Simulation summary

1. boron nitride (P-6m2, #187), two-dimensional structure, layer number N = 1: DFT (LDA) ionization energy 6.09 eV
2. epsilon-iron monosilicide(001) surface, slab thickness = 11.1 Å: DFT-PBE (remark: doubtful) calculated bandgap energy 0.00 eV; vs expt.: bulk FeSi (B20 cubic chiral, P213): band gap 0.06 eV (single crystal, electrical resistivity)
3. Al2Ni(001) surface (Immm, #71), slab thickness = 4.0 Å: MACE-MPA-0 (machine-learned potential) surface energy 1.33 J m-2
4. MoWN2 (P3m1, #156): r²SCAN+SOC density of states within about 0.4 eV of the Fermi energy 0.639 states/eV per atom
5. PdNiGeSi (Pmc21): revPBE density of states within about 0.4 eV of the Fermi energy 0.285 states/eV per atom
6. CsTlI2 (P-3m1), (10-10) surface, 18.0 Å film: DFT-PBEsol calculated minimum vertical band gap 2.839 eV
7. TiCo2Al (P4/mmm), (110) surface, 8.3 Å film: DFT-PBEsol surface energy 2.00 J m-2
8. Cd10SeSTe8 (Cm): HSE06@PBE calculated bandgap energy 0.92 eV
9. tetragonal lead(II) titanate (P4mm, #99), N replacing O (1-fold site), 16.7% N-doped: DFT-PBE (remark: doubtful: the moment doesn't fit the electron count, so bands are partly filled on this k-mesh) net spin magnetisation per cell 0.684 μ_B, largest on-site spin moment 0.340 μ_B
10. Sn2SrBaO4 (P21, #4): DFT (LDA) (remark: doubtful: it includes the strain energy of another functional's geometry) alloy formation enthalpy from the P21/c parent compounds BaSnO2 and SrSnO2 16.72 meV/atom
11. Li2Pd4ZnSn (R-3m), In substituting for Zn, 1 in 4: DFT (LDA) density of states within about 0.4 eV of the Fermi energy 0.385 states/eV per atom
12. lead scandium tantalum oxide (Amm2, #38), neutral Ta-on-Pb antisite, relative to the pure elements, supercell of 30 atoms: DFT-PBE (remark: doubtful) defect formation energy 1.14 eV
13. CoPdNi, (11-20) film, about 8 Å thick: DFT-PBEsol net spin moment 0.96 Bohr magnetons per atom
14. CdPbSeTe(11-20) surface (R3m, #160), slab thickness = 8.5 Å: MS2 electron affinity 3.82 eV
15. vacancy-ordered double perovskite cesium hexabromoplatinate(IV): GLLB-SC calculated bandgap energy 2.52 eV; vs expt.: optical gap 1.88 eV (powder)
16. germanium monoarsenide, two-dimensional structure: DFT-PBEsol directionally averaged hole effective mass (harmonic mean) 0.312 m_e
17. thortveitite-type indium pyrosilicate: DFT-PBE calculated largest eigenvalue gap in the neighborhood of the Fermi level 2.692 eV, calculated HOMO-LUMO gap 2.692 eV
18. PdCo2, film, in (001) orientation,, approximately 12 Å thick, {110} in cubic notation, with iron replacing the outermost cobalt: DFT-PBEsol mean nearest-neighbour distance 2.480 angstrom, geometric thickness (center to center of the outermost atoms) 10.46 angstrom, first-neighbor distance from a substitutional site to the film's host atoms 2.495 angstrom
19. NbTaCN (P3m1, #156): DFT-PBE formation energy from the elements -0.73 eV per atom
20. RbO3Cl (R3m, #160), neutral vacant Cl site, relative to the pure elements, supercell of 35 atoms: DFT-PBE defect formation energy 1.26 eV
21. thenardite-type disilver sulfate(001) surface, slab thickness = 6.1 Å: LAK ionization energy 6.77 eV
22. SnZnMgSiN4 (I-4, #82): PET-MAD-S 1.6 (machine-learned potential) alloy formation enthalpy from the I-4 parent compounds Mg2SnSiN4 and Zn2SnSiN4 -2.635 meV/atom
23. Si7C (P-43m, #215): PET-OMat-S (machine-learned potential) enthalpy of mixing ΔH_mix with respect to pure Fd-3m carbon and Fd-3m silicon 160.9 meV/atom
24. Al2SeS (P-6m2, #187): hybrid DFT (HSE06) calculated largest eigenvalue gap in the neighborhood of the Fermi level 1.922 eV, calculated HOMO-LUMO gap 1.922 eV